Calculated properties

Q: What does r²SCAN give for Nb substituting for Zr in ZrO2 (space group P42/nmc) (1 in 8)?
A: The substitution energy E_sub is 3.32 eV.

Q: What does SevenNet-l3i5 (machine-learned potential) give for Cu2ScN2I (space group I-4m2)?
A: The volume is 14.6 Å3/atom.

Q: What does DFT-LDA give for CsCl-type BeNi?
A: The electronic DOS in a window of about ±0.2 eV centered on the Fermi energy is 0.475 states/eV per atom and the average electron speed at the Fermi level is 4.607 10⁵ m/s.

Task: estimate the PET-OMAD-S (machine-learned potential) result for D023 ZrAl3 (space group I4/mmm).
Answer: volume 17.0 Å3/atom
In experiments on it, the volume is 17.34 Å³/atom (diffraction).

Task: estimate the PBE+D3 result for a rock salt BaSe(110) slab (space group Fm-3m) (thickness t = 18.9 Å) (remark: doubtful: it includes the strain energy of another functional's geometry).
Answer: surface energy σ 0.71 J/m²

Task: estimate the GGA-PBE result for Sn_Al in ScAlAs2 (space group R-3m) (on 1 of 7 sublattice sites).
Answer: electronic DOS in a window of about ±0.4 eV centered on the Fermi energy 0.287 states/eV per atom

Task: estimate the GGA-PBEsol result for C_N (site 3 of 4) in GeSi2N4 (space group P2_1/m) (on 1 of 16 sublattice sites).
Answer: length of lattice vector a 7.745 Å, length of lattice vector b 2.980 Å, cell length c 7.817 Å, doped-site bond distance d_avg, averaged over the 3 nearest neighbours 1.841 Å and volumetric strain based on volume per atom 1.156 %

Q: What does PBE+SOC give for a beta-Sn(100) slab (space group I4_1/amd) (thickness t = 14.5 Å)?
A: The electron work function is 3.96 eV.
Measurements on the (100) surface of Sn (I41/amd) find a work function of 4.4 eV ((100) face).

Task: estimate the GGA-PBEsol result for the (010) surface of Ta2WMo2 (space group Fmmm) (6.9 Å film).
Answer: average distance from each atom to its closest neighbor 2.702 Å, separation of the film's two opposite outermost atomic planes 4.621 Å and minimum atomic pair distance r_min 2.661 Å

Q: What does GGA-PBEsol give for neutral O_i in SnGe (space group P6_3mc) (36-atom simulation cell, Ge-rich chemical potentials)?
A: The formation enthalpy is -1.44 eV.

Task: estimate the PET-OMat-S (machine-learned potential) result for a B2AlN3(100) slab (space group I-4m2) (thickness t = 5.4 Å).
Answer: surface energy σ 0.55 J/m²

Task: estimate the GGA-PBE result for Li4Al3GaO8 (space group C2).
Answer: electron effective mass m* 0.47 mₑ